## Zn2Ir4NbHf (P4/mmm)
r2SCAN meta-GGA results
crystallographic density D_x: 16.02 g/cm^3
average nearest-neighbor distance ⟨d_NN⟩: 2.702 Å
unit-cell edge length a: 4.166 Å
c: 6.994 Å
avg. NN distance at the Nb site (8 neighbors): 2.685 Å

## wurtzite CdS, -2% uniaxial strain along [11-20]
vdW-DF-C09 results
volume: 25.1 Å^3/atom
measured: unstrained CdS (P63mc): volume = 25.12 Å³/atom (diffraction)

## Nb2HfCN2 (Immm), on the lattice of HfZr2CN2
GAM results
DOS within ~0.2 eV of E_F: 0.301 states/eV per atom

## Hg4ZnSTe4 (Imm2)
r2SCANh results
computed minimum vertical band gap: 0.187 eV

## In2SnPb (I-4m2), -1% uniaxial strain along [010]
PET-OMAD-S (machine-learned potential) results
remark: doubtful: it relaxed to a cell whose proportions differ from the given one's by over 8%
strain energy per atom: 0.178 meV/atom
axial stress under uniaxial loading (tensile positive): -0.220 GPa

## GeSi5C2 (Pmm2), +3.6% uniaxial strain along [100]
GFN1-xTB (tight binding) results
volume: 16.4 Å^3/atom

## SnSi5 (P3m1)
SCAN results
ΔH_f: 0.12 eV/atom

## HgKRbTe (F-43m)
r2SCAN+D3(BJ) results
electron effective mass: 0.38 mₑ